First-principles data

| Compound | Symmetry | Case | Theory | Remark | Calculated electronic band gap [eV] | experimental value |
|---|---|---|---|---|---|---|
| MgZn2WN4(100) surface | I-42m | film thickness 7.0 Å | DFT (PBEsol) | doubtful: the gap is so narrow that the bands may be crossed or inverted | 0.14 | - |
| Hf2CoNi6(001) surface | C2/m | film thickness 17.8 Å | HSE06 hybrid DFT | - | 0.00 | - |
| SrCa3Ge2 | Pmc21 | (110) surface, 12.8 Å film | HSE06 hybrid DFT | - | 0.54 | - |
| palladium silicide (Pd2Si) | Fm-3m | (110) facet, film thickness 12.0 Å | r2SCAN+SOC | - | 0.00 | bulk Pd2Si (P-62m): band gap 0 eV (a metal, no gap) |
| CaCo2P2 | P4/nmm | (100) surface, 11.5 Å film | DFT-LDA | - | 0.00 | - |
| BiSb3S3Te3 | Pm | - | rVV10 | doubtful: the gap is so narrow that the bands may be crossed or inverted | 0.10 | - |
| SiSSe | P21/c | sheet, 1 layer | LAK | - | 3.60 | - |
| Sc2ZrPd | P4/mmm | - | HISS | - | 0.00 | - |
| SrCuGe(110) surface | I4_1md | film thickness 4.6 Å | HSE06 hybrid DFT | - | 0.00 | - |
| Ta2Al | - | (101)-oriented film, approximately 10 Å thick | HSE06 hybrid DFT | - | 0.00 | - |
| MoIr3 | P63/mmc | - | DFT (PBEsol) | - | 0.00 | - |
| PdNi2Al3 | P4/mmm | (110) surface, 4.1 Å film | HSE06 hybrid DFT | - | 0.00 | - |
| barium fluorosilicate (BaSiF6) | Fm-3m | (110) facet, film thickness 9.0 Å | HSE06 hybrid DFT | - | 6.68 | - |
| coesite (SiO2) | C2/c | - | HSE06 hybrid DFT | - | 7.72 | SiO2 (amorphous, fused silica): band gap 9.0 eV (298 K) |
| WCuAl | P3112 | - | HISS | - | 0.00 | - |
| Sr4Ca3 | - | (110)-oriented film, film thickness ~10 Å, {110}-oriented with respect to the parent cubic axes, Ba in place of the outermost Ca | HSE06 hybrid DFT | - | 0.00 | - |
| InGa2P3(100) surface | C2/m | film thickness 17.9 Å | DFT (PBEsol) | - | 0.44 | - |
| MgScGa(10-10) surface | P-62m | film thickness 6.0 Å | HSE06 hybrid DFT | - | 0.00 | - |
| Y5CuGa4 | P4/mmm | (110) surface, 4.9 Å film | HSE06 hybrid DFT | - | 0.00 | - |
| TiNi4Al5(110) surface | P4/mmm | film thickness 8.1 Å | PBEsol+DMFT | - | 0.00 | - |
| ScFeIrRh | F-43m | - | BLYP | - | 0.00 | - |
| Sn4SeS3Te4 | Cm | - | HSEsol | - | 0.00 | - |
| Ti2RuNiBi2 | I-42d | - | HSE12 | - | 0.79 | - |
| GaAl3P2As2(11-20) surface | P3m1 | film thickness 5.9 Å | HISS | - | 1.99 | - |
| Zn2MgCdS3Se | Pm | - | DFT (PBEsol) | - | 1.64 | - |
| Co7Ga3(100) surface | C2/m | film thickness 11.3 Å | DFT (PBEsol) | - | 0.00 | - |
| discandium carbide (Sc2C) | P-3m1 | (10-10) facet, film thickness 11.4 Å | HSE06 hybrid DFT | - | 0.00 | - |
| niobium metal (Nb) | - | (111)-oriented film, approximately 11 Å thick | TASK | - | 0.00 | - |
| ordered GeS0.25Se0.75 | P2_1/m | ultrathin sheet, layer count 1 | sX-LDA | - | 1.64 | GeS0.25Se0.75 (alloy, Pnma): band gap 1.27 eV (nanostructure, diffuse reflectance) |
| Au4Ag2Sn3 | C2/m | - | r2SCAN meta-GGA | - | 0.00 | - |
| NbW4S10 | Cm | sheet, 1 layer | HSE06+D3(BJ) | - | 0.00 | - |
| YScAu2Ge2 | P3m1 | - | DFT (PBEsol) | - | 0.00 | - |